{"formula": "Cs2AgAuS2", "sg": "Ama2", "xc": "MS1", "remark": "doubtful: it includes the strain energy of another functional's geometry", "formation energy per atom [eV/atom]": -0.6}
{"formula": "ScCoC2", "sg": "P4/nmm", "xc": "MACE-MPA-0 (machine-learned potential)", "formation energy per atom [eV/atom]": -0.4}
{"formula": "Al5Sn3", "sg": "P4/mmm", "xc": "PET-OMAD-S (machine-learned potential)", "formation energy per atom [eV/atom]": 0.1}
{"formula": "Cd3HgZn4Se8", "sg": "R3m", "xc": "TM", "remark": "doubtful: it includes the strain energy of another functional's geometry", "formation energy per atom [eV/atom]": -0.5}
{"formula": "TiZrCN", "sg": "P4/mmm", "xc": "DFT-LDA", "formation energy per atom [eV/atom]": -1.5}
{"formula": "FeCo2Si", "sg": "P4/mmm", "measured": "FeCo2Si (Fm-3m): formation enthalpy = -154 kJ/mol (powder, 298 K, high-temperature direct synthesis calorimetry)", "xc": "RPA@PBEsol", "remark": "doubtful: it includes the strain energy of another functional's geometry", "formation energy per atom [eV/atom]": -0.3}
{"formula": "Y4BSeS2", "sg": "Imma", "case": "Imma order with 62% unlike pairs", "xc": "N12", "remark": "doubtful: it includes the strain energy of another functional's geometry", "formation energy per atom [eV/atom]": -1.4}
{"formula": "MnFePt2Ni2", "sg": "P2", "xc": "DFT (r2SCAN)", "remark": "doubtful: it includes the strain energy of another functional's geometry", "formation energy per atom [eV/atom]": -0.1}
{"formula": "SrScS2", "sg": "Imma", "case": "C2/m order", "xc": "DFT (r2SCAN)", "formation energy per atom [eV/atom]": -2.2}
{"formula": "PbAs4Se7", "sg": "P-3m1", "xc": "r2SCAN+rVV10", "formation energy per atom [eV/atom]": -0.2}
{"formula": "Mn3FePt4", "sg": "P4/mmm", "xc": "DFT-LDA", "remark": "not the ground state; doubtful: the cell isn't fully relaxed", "formation energy per atom [eV/atom]": -0.1}
{"formula": "HgZnTe2", "sg": "P6_3mc", "xc": "DFT (PBEsol)", "formation energy per atom [eV/atom]": -0.2}
{"formula": "Mg2CoPN4", "sg": "I-42m", "xc": "MACE-MPA-0 (machine-learned potential)", "formation energy per atom [eV/atom]": -0.5}
{"formula": "Sc2InS", "sg": "R3m", "xc": "RPA@r2SCAN", "formation energy per atom [eV/atom]": -1.3}
{"formula": "scandium disilicide", "sg": "Fm-3m", "xc": "DFT-LDA", "formation energy per atom [eV/atom]": 0.0}
{"formula": "Ag3SF2", "sg": "Immm", "xc": "DFT (PBEsol)", "formation energy per atom [eV/atom]": -0.7}
{"formula": "SrNiRuSn2", "sg": "P4/nmm", "xc": "DFT (r2SCAN)", "formation energy per atom [eV/atom]": -0.3}
{"formula": "ScZn3AlO6", "sg": "R3m", "xc": "hybrid DFT (HSE06)", "remark": "doubtful: it includes the strain energy of another functional's geometry", "formation energy per atom [eV/atom]": -2.4}
{"formula": "C6H4ClBi3", "sg": "P-1", "xc": "r2SCAN+D3(BJ)", "formation energy per atom [eV/atom]": 0.5}
{"formula": "V2SnO6", "sg": "P-31m", "case": "spins ferromagnetic", "xc": "DFT (PBEsol)", "formation energy per atom [eV/atom]": -2.2}
{"formula": "Eu2Zn6Ge3", "sg": "P-62m", "xc": "PBE+U", "formation energy per atom [eV/atom]": -0.3}
{"formula": "Hf4Ta4MnRu7", "sg": "P-43m", "xc": "SevenNet-l3i5 (machine-learned potential)", "formation energy per atom [eV/atom]": -0.6}
{"formula": "HfSnPt2S8", "sg": "C2/m", "xc": "DFT (PBEsol)", "formation energy per atom [eV/atom]": -0.7}
{"formula": "GaAl2B2As5", "sg": "R3m", "xc": "N12", "formation energy per atom [eV/atom]": 0.0}